Simulation summary

* BaSrSn2Te4 (space group P2/m): PET-OMat-S (machine-learned potential) atomic volume 37 Å3/atom
* Mg<sub>2</sub>CdZnO<sub>4</sub> (space group P-4m2), (001) in-plane biaxial strain of +1%: SCAN atomic volume 13 Å3/atom
* 2H-BaNiO3 (space group P63/mmc), uniaxial strain ε = -3% along [0001]: SevenNet-0 (machine-learned potential) atomic volume 13 Å3/atom; vs observed: unstrained BaNiO3 (P63/mmc): volume = 13.20 Å³/atom (diffraction)
* HgZn<sub>3</sub>Te<sub>4</sub> (space group Cm): PET-OMAD-S (machine-learned potential) atomic volume 30 Å3/atom
* BaZn2AlGe (space group Fmm2): PBEsol atomic volume 21 Å3/atom
* KN<sub>3</sub> (space group R-3m): PBEsol atomic volume 20 Å3/atom; vs observed: KN3 (I4/mcm): volume = 16.62 Å³/atom (diffraction)
* Ca3AuIn2 (space group P4/mmm): PET-OMat-S (machine-learned potential) (remark: doubtful: it relaxed to a cell whose proportions differ from the given one's by over 8%) atomic volume 27 Å3/atom
* GeSi3 (space group P3m1): PBEsol atomic volume 21 Å3/atom
* TaNbV<sub>3</sub> (space group Cm), under 3 GPa: HSE12s atomic volume 15 Å3/atom
* SnPbSeTe (space group Pmn2<sub>1</sub>): SCAN+rVV10 atomic volume 31 Å3/atom
* ZnMoO<sub>4</sub> (space group I4<sub>1</sub>/a): r2SCAN atomic volume 11 Å3/atom; vs observed: ZnMoO4 (P-1): volume = 14.27 Å³/atom (diffraction)
* CdZn<sub>2</sub>S<sub>2</sub>Se (space group I-4m2): SOGGA atomic volume 22 Å3/atom
* In<sub>3</sub>AlAs<sub>4</sub> (space group P3m1), (0001) in-plane biaxial strain of +0.75%: r2SCAN atomic volume 27 Å3/atom
* Ga4AlP2As3 (space group R3m): r2SCAN atomic volume 22 Å3/atom
* Hf<sub>3</sub>ZrTi<sub>2</sub>Au<sub>3</sub>Cu<sub>3</sub> (space group Cmm2), -1.2% uniaxial strain parallel to [001]: CHGNet 0.3.0 (machine-learned potential) atomic volume 18 Å3/atom
* K<sub>2</sub>Te (space group Cmcm): r2SCAN atomic volume 39 Å3/atom; vs observed: K2Te (Fm-3m): volume = 45.15 Å³/atom (diffraction)
* Ir3Au (space group R-3m), -1% biaxial strain in the (0001) plane: SevenNet-0 (machine-learned potential) atomic volume 15 Å3/atom
* CoNiVSi<sub>3</sub> (space group I2<sub>1</sub>2<sub>1</sub>2<sub>1</sub>): HSE06 atomic volume 13 Å3/atom
* Al<sub>5</sub>P<sub>3</sub>Sb<sub>2</sub> (space group R3m): r2SCAN+D3(BJ) atomic volume 24 Å3/atom
* HfNbSn (space group I4mm): PET-OMat-S (machine-learned potential) atomic volume 21 Å3/atom
* Na<sub>2</sub>BaSrAs<sub>2</sub> (space group P-4m2): optB88-vdW atomic volume 33 Å3/atom
* LuTaS4 (space group C2/c): HSE06 atomic volume 21 Å3/atom
* CaAgGeSi<sub>2</sub> (space group I4mm): r2SCAN atomic volume 20 Å3/atom
* CoAuCu (space group P3m1): PBEsol atomic volume 13 Å3/atom
* Al<sub>5</sub>As<sub>4</sub>Sb (space group I-4m2): GFN1-xTB (tight binding) atomic volume 22 Å3/atom
* BeZnS<sub>2</sub> (space group P-4m2), (001) in-plane biaxial strain of +3%: WC atomic volume 17 Å3/atom
* LaAuPb (space group P6<sub>3</sub>mc): r2SCAN atomic volume 27 Å3/atom
* La<sub>6</sub>Tl<sub>3</sub>In (space group Pmm2): PBEsol atomic volume 31 Å3/atom
* BaCaIn2Al2Te8 (space group P422): OFR2 atomic volume 34 Å3/atom
* Mg<sub>3</sub>Co<sub>2</sub>Cu (space group Cmmm): AM05 atomic volume 14 Å3/atom
* LiNbO3-type MgTiO3 (space group R3c), -0.5% uniaxial strain along [0001]: SCAN atomic volume 10 Å3/atom; vs observed: unstrained MgTiO3 (R-3): volume = 10.26 Å³/atom (diffraction)
* InGaAs<sub>2</sub> (space group R3m): PET-OMAD-S (machine-learned potential) atomic volume 26 Å3/atom